First-principles data

Calculations on LiAl2SbTe2 in I-4m2 with r2SCAN+rVV10 yield a cell volume per atom of 29.4 Å^3/atom.
Calculations on monoclinic Rh2CuTe4 in C2/m with r2SCAN+rVV10 yield a cell volume per atom of 22.0 Å^3/atom.
With r2SCAN+rVV10, we obtain for trigonal ScAg3Sb2S6 in P-31c a cell volume per atom of 25.0 Å^3/atom.
Calculations on tetragonal V3Y4SiO16 in P-4m2 with r2SCAN+U yield a cell volume per atom of 13.2 Å^3/atom.
With r2SCAN+rVV10, we obtain for Ca4Sc7HfZr4AsS23 in P1 a cell volume per atom of 23.3 Å^3/atom.
With HSE06 hybrid DFT, we obtain for AgInZrF8 in P-1 a cell volume per atom of 13.2 Å^3/atom.
Calculations on trigonal Nb12Ta6LiC15S6 in P-31m with r2SCAN meta-GGA yield a cell volume per atom of 13.0 Å^3/atom.
Calculations on Li9N2Br3 in R-3c with r2SCAN meta-GGA yield a cell volume per atom of 16.8 Å^3/atom.
Calculations on tetragonal InCa4TlLi2O8 in I4mm with r2SCAN+rVV10 yield a cell volume per atom of 12.6 Å^3/atom.
Calculations on Sc3As2Se in Immm with DFT (PBEsol) yield a cell volume per atom of 19.8 Å^3/atom.
Calculations on TiTaAuB in Cmcm with r2SCAN meta-GGA yield a cell volume per atom of 13.9 Å^3/atom.
Calculations on Ir3Pt5P3 in I41md with r2SCAN meta-GGA yield a cell volume per atom of 14.9 Å^3/atom.
Calculations on tetragonal AlKSi4Te10 in I-4 with r2SCAN meta-GGA yield a cell volume per atom of 44.9 Å^3/atom.
With r2SCAN+rVV10, we obtain for trigonal Zr3Na2O2N2 in P-3m1 a cell volume per atom of 14.1 Å^3/atom.
With r2SCAN meta-GGA, we obtain for hexagonal Ge2MoN4 in P6_3/mmc a cell volume per atom of 11.5 Å^3/atom.
With HSE06 hybrid DFT, we obtain for M'-type TaTmO4 a cell volume per atom of 11.9 Å^3/atom.
With r2SCAN meta-GGA, we obtain for monoclinic V3Ti6AgNS17 in Cm a cell volume per atom of 20.2 Å^3/atom.
With r2SCAN meta-GGA, we obtain for rhombohedral BeBaO2 in R-3c a cell volume per atom of 15.3 Å^3/atom.
With r2SCAN meta-GGA, we obtain for monoclinic Sr5BaO6 in C2/m a cell volume per atom of 17.9 Å^3/atom.
Calculations on orthorhombic SnPtSe in Pca2_1 with r2SCAN+rVV10 yield a cell volume per atom of 20.7 Å^3/atom.
Calculations on cubic Fe2HgO4 in Fd-3m with r2SCAN+U yield a cell volume per atom of 12.2 Å^3/atom.
Calculations on rhombohedral Nb8K7O24 in R3m with r2SCAN meta-GGA yield a cell volume per atom of 13.2 Å^3/atom.
With OFR2, we obtain for triclinic IrNi7As7TeSe8 in P1 a cell volume per atom of 16.9 Å^3/atom.
With r2SCAN+rVV10, we obtain for cubic Y3RbF10 in Fm-3m a cell volume per atom of 13.7 Å^3/atom. In experiments on Y3RbF10 (P63mc), the volume is 13.91 Å³/atom (293 K, diffraction).